{"formula": "hcp Cu", "case": "+2.4% equibiaxial strain in (112̄0)", "experimental value": "unstrained Cu (Fm-3m): volume 11.81 Å³/atom (diffraction)", "xc": "DFT (r2SCAN)", "volume [Å³ per atom]": 11.8}
{"formula": "rutile TiO₂", "sg": "#136", "case": "[110]–[001] shear strain: +3.6%", "experimental value": "unstrained TiO2 (rutile, P42/mnm): highest zone-centre phonon 826 cm⁻¹ (Raman)", "xc": "DFT (PBEsol)", "remark": "without LO-TO splitting", "highest zone-center phonon frequency [cm⁻¹]": 797}
{"formula": "Ti₂TaVSi₄", "sg": "#47", "case": "uniaxially strained by +0.75% along [010]", "xc": "DFT (r2SCAN)", "lattice constant a [Å]": 3.513, "lattice constant b [Å]": 4.426, "lattice constant c [Å]": 7.428, "density [g/cm³]": 6.327, "mean distance to the nearest neighbour [Å]": 2.537, "shortest distance from Ta to its first shell of neighbours [Å]": 2.599}
{"formula": "InAlP₂", "sg": "#156", "case": "+0.5% equibiaxial strain in (0001)", "xc": "DFT (PBE)", "remark": "doubtful", "mean electronic relative permittivity": 9.321}
{"formula": "Sr₂ZrNbO₆", "sg": "#123", "xc": "SevenNet-l3i5 (machine-learned potential)", "bulk modulus [GPa]": 155}
{"formula": "NiZnSSe", "sg": "#8", "xc": "DFT (PBEsol)", "remark": "doubtful: it includes the strain energy of another functional's geometry", "formation energy [eV per atom]": -0.37}
{"formula": "Sc₄GaN₅", "sg": "#139", "xc": "PET-MAD-S 1.6+D3(BJ) (machine-learned potential)", "shear modulus (Hill average) [GPa]": 162.2, "Young's modulus (Hill average) [GPa]": 386.7, "elastic constant C11 [GPa]": 431.2, "elastic constant C12 [GPa]": 69.64, "elastic constant C13 [GPa]": 118.3, "elastic constant C33 [GPa]": 406.5}
{"formula": "NiPtAgAl", "sg": "#216", "xc": "DFT (PBEsol)", "formation energy [eV per atom]": -0.33}
{"formula": "MgZn2S3", "sg": "P3m1", "xc": "DFT (PBEsol)", "volume [Å³ per atom]": 20.3}
{"formula": "GaAlO₃", "sg": "#8", "case": "-3% biaxial (010) strain at constant perpendicular cell length", "xc": "DFT (PBE)", "energy relative to the unstrained cell [meV/atom]": 26.83, "mean in-plane stress, positive in tension [GPa]": -14.27}
{"formula": "PbTiO4", "sg": "Cmmm", "case": "+2.4% biaxial strain in the (001) plane", "xc": "DFT (PBEsol)", "calculated band gap [eV]": 0.77}
{"formula": "ScPdZn", "sg": "#63", "xc": "PET-OMat-S (machine-learned potential)", "formation energy [eV per atom]": -0.71}
{"formula": "ZrO₂", "sg": "#29", "xc": "DFT (PBEsol)", "energy relative to the fluorite structure [meV/atom]": -19.67}
{"formula": "Pt₄GeSi", "sg": "#12", "case": "at 1.5 GPa", "xc": "DFT (r2SCAN)", "calculated band gap [eV]": 0.00}
{"formula": "Ga₃As₂Sb", "sg": "#8", "xc": "DFT (r2SCAN)", "formation energy [eV per atom]": -0.36}
{"formula": "cubic NaTaO₃", "case": "uniaxially strained by +1.5% along [001]", "experimental value": "unstrained NaTaO3 (perovskite, Pnma): band gap 4.0 eV (powder, solid-state synthesis at 850 °C)", "xc": "GW (G0W0 from PBE)", "calculated smallest direct gap [eV]": 4.185}
{"formula": "Hf₃TiS₈", "case": "free-standing 2D crystal", "xc": "DFT (PBEsol)", "mean distance to the nearest neighbour [Å]": 2.479, "height between the outermost atoms [Å]": 2.955, "lattice constant a [Å]": 3.548, "lattice constant b [Å]": 12.26, "mean distance from the S site to its 3 nearest neighbours [Å]": 2.500}
{"formula": "Ag3Cu4Al3", "sg": "P3m1", "case": "+1.5% biaxial strain in the (0001) plane", "xc": "DFT (r2SCAN)", "strain normal to the (0001) plane [%]": -1.292}
{"formula": "Sn₄Se₃Te", "sg": "#166", "xc": "DFT (PBEsol)", "volume [Å³ per atom]": 27.5}
{"formula": "TiTaO₄", "sg": "#119", "case": "uniaxially strained by -2% along [100]", "xc": "DFT (PBE)", "net magnetic moment [μB per atom]": 0.13}
{"formula": "AgNiSn₂", "sg": "#164", "xc": "DFT (PBE)", "density [g/cm³]": 8.202, "mean distance to the nearest neighbour [Å]": 2.666, "lattice constant a [Å]": 4.149, "lattice constant c [Å]": 5.485, "mean distance from the Ni site to its 8 nearest neighbours [Å]": 2.666}
{"formula": "In₄P₃Sb", "sg": "#38", "case": "uniaxial [010] strain of +2.4%, laterally clamped", "xc": "GFN1-xTB (tight binding)", "energy relative to the unstrained cell [meV/atom]": 4.626, "uniaxial stress, positive in tension [GPa]": 2.157}
{"formula": "akimotoite (MgSiO₃)", "sg": "#148", "case": "-1% equibiaxial strain in (0001)", "xc": "DFT (PBE)", "strain normal to the (0001) plane [%]": 0.434}
{"formula": "HfTiO4", "sg": "Cm", "xc": "DFT (r2SCAN)", "volume [Å³ per atom]": 13.2}
{"formula": "CsMnSnO₄", "sg": "#33", "xc": "PBE+U", "largest spin moment on one atom [μB]": 3.780}
{"formula": "2H-WSe₂", "case": "+3.6% biaxial (0001) strain at constant perpendicular cell length", "xc": "PBE+D3(BJ)", "mean distance to the nearest neighbour [Å]": 2.561, "shortest distance from Se to its first shell of neighbours [Å]": 2.561, "longest distance from Se to its first shell of neighbours [Å]": 2.561}
{"formula": "PbSi5Ge4C2", "sg": "Cm", "xc": "DFT (r2SCAN)", "shortest distance from Pb to its first shell of neighbours [Å]": 2.374, "longest distance from Pb to its first shell of neighbours [Å]": 2.648}
{"formula": "Ba2Bi2O5", "sg": "P21/c", "case": "-2.4% biaxial strain in the (001) plane", "xc": "DFT (r2SCAN)", "mean electron effective mass [electron masses]": 0.63}
{"formula": "WMoS4", "case": "sheet", "xc": "HSE06@PBE", "calculated band gap [eV]": 2.37}
{"formula": "TaSbSe₅", "sg": "#6", "case": "at 12 GPa", "xc": "DFT (LDA)", "density [g/cm³]": 8.047, "mean distance to the nearest neighbour [Å]": 2.476, "mean distance from the Se site to its first shell of neighbours [Å]": 2.637}
{"formula": "PtBi", "sg": "#221", "experimental value": "PtBi (P63/mmc): Debye temperature 158 K (from the low-temperature heat capacity, on a single crystal)", "xc": "DFT (PBEsol)", "transverse speed of sound in a polycrystal [km/s]": 1.162, "elastic Debye temperature [K]": 142.7}
{"formula": "Zn₃SeTe₂", "sg": "#71", "xc": "DFT (PBEsol)", "volume [Å³ per atom]": 21.3}